Computed values

SevenNet-0 (machine-learned potential) run on Ag4CuAuIn2 in Pmm2 finished: V/N = 18.2 A^3/atom
RPBE run on ZrVN2 in P-3m1, -4.5% biaxial strain in the (0001) plane (remark: without LO-TO splitting) finished: top zone-centre optical mode = 571 cm-1
SevenNet-l3i5 (machine-learned potential) run on Ga2AlBN4 in Pm finished: V/N = 9.9 A^3/atom
MACE-MPA-0 (machine-learned potential) run on Cd4Hg2STe5 in P3m1 finished: B0 = 34 GPa
rSCAN run on TaNbGe2Si2 in Cm (remark: doubtful: it includes the strain energy of another functional's geometry) finished: formation energy = -0.28 eV per atom
GGA-PBEsol run on ZnGeCSe in I2_12_12_1 finished: lattice parameter a = 4.919 Å, b = 5.102 Å, unit-cell edge length c = 10.60 Å, volumetric mass density = 5.717 g/cm^3, avg. NN distance rNN = 2.101 Å, smallest first-neighbour distance of germanium = 1.961 Å
GGA-PBE run on Ni7Au in P4/mmm, -4.5% biaxial strain in the (001) plane finished: lattice parameter a = 4.926 Å, unit-cell edge length c = 3.752 Å, volumetric mass density = 11.09 g/cm^3, avg. NN distance rNN = 2.420 Å, smallest first-neighbour distance of nickel = 2.376 Å, longest Ni bond length in the first coordination shell = 2.602 Å
EAM (force field) run on PdCu3 in Pmmm finished: V/N = 12.7 A^3/atom [experiment: PdCu3 (P4/mmm): volume 12.50 Å³/atom (diffraction)]